Calculated properties

crystal	symmetry	system	method	result	observed
TiV2NbO8	Cmm2	-3% uniaxial strain along [001]	PBEsol	a-axis length 6.557 Å; cell length b 6.621 Å; unit-cell parameter c 5.673 Å; volumetric mass density 4.998 g/cc; average nearest-neighbour interatomic distance 1.917 Å; distance from titanium to the closest atom in its first coordination shell 1.933 Å	-
Bi2FeAlO6	R3	+3% axial strain in the [0001] direction	PBE0	magnetic moment 0.50 μB per atom	-
Ga3AlP3As	Cm	biaxially strained by +3% in the (001) plane, cell otherwise fixed	PBE+D3(BJ)	harmonic average of the effective mass of holes over crystal directions 0.173 m_0	-
La2CuS4	I4/mmm	-	PBE+D3(BJ)	volume 21.3 Å³/atom	La2CuS4 (P21/c): volume = 21.90 Å³/atom (diffraction)
Hf3Nb3Al2C4	P3m1	at 2 GPa	r2SCAN	ΔV/V -1.046 %	-
Al4As3Sb	Pmm2	-2.4% biaxial strain in the (100) plane	PBE	theoretical minimum direct band gap 0.867 eV	-
VTa	Cmmm	-	PBE	volume 16.1 Å³/atom	-
Gd3Cu11B4	P6/mmm	-	PBE+U	magnetic moment 1.29 μB per atom	-
ordered Hf0.25Zr0.75O2	C2/m	[010] axis strained by -4.5%, remaining dimensions unchanged	PBEsol	theoretical minimum direct band gap 3.599 eV	-
α-sodium metaaluminate	-	-	LDA	CBM effective mass 0.39 m_0	-
W6Mo	R-3	-	PBE	density of states within about 0.2 eV of the Fermi energy 0.458 states/eV per atom	-
alpha-molybdenum(VI) oxide	Pnma	+2% axial strain in the [100] direction	rev-vdW-DF2	volume 13.0 Å³/atom	unstrained MoO3 (Pnma): volume = 12.69 Å³/atom (diffraction)